formula & space group & method & remark & V/N [Å^3/atom] & expt. \\
\hline
GeO4Si & C2221 & GGA-PBE & - & 15.3 & - \\
GaInSeTe & Cm & rev-vdW-DF2 & - & 27.7 & - \\
Al2InGa3AsN5 & P3 & PET-MAD-S 1.6 (machine-learned potential) & - & 13.1 & - \\
Ga6AlInP8 & Pm & GFN1-xTB (tight binding) & - & 22.6 & - \\
AlAs2In2Sb & P3m1 & PET-OMAD-S (machine-learned potential) & - & 28.4 & - \\
InN4Sc3 & Pm-3m & GGA-PBE & - & 11.9 & - \\
D022 InPd3 & - & GGA-PBEsol & - & 15.6 & - \\
Pa4S7O & P-43m & GGA-PBEsol & - & 20.8 & - \\
alpha-PbO2-type GeO2 & Pbcn & rigid-ion Morse (force field) & - & 9.3 & GeO2 (P42/mnm): volume 9.26 Å³/atom (diffraction) \\
AlO3Y & P3m1 & MACE-MPA-0+D3(BJ) (machine-learned potential) & doubtful: it relaxed to a cell whose proportions differ from the given one's by over 8% & 12.6 & AlO3Y (P63/mmc): volume 12.34 Å³/atom (diffraction) \\
β-Ga2O3 & - & GGA-PBEsol & - & 10.6 & volume 10.44 Å³/atom (273 K, diffraction) \\
Al3Be2GaO8 & Pm & MACE-MPA-0 (machine-learned potential) & - & 10.9 & - \\
Hf3SSe3Te2 & Cm & PBE+D3(BJ) & - & 25.5 & - \\
AlAs3In5P2Sb & P1 & GGA-PBE & - & 28.4 & - \\
CoCuP2Y & I-4m2 & MACE-MPA-0 (machine-learned potential) & - & 14.5 & - \\
Al3As3GaSb & Pm & PET-MAD-S 1.6 (machine-learned potential) & - & 24.5 & - \\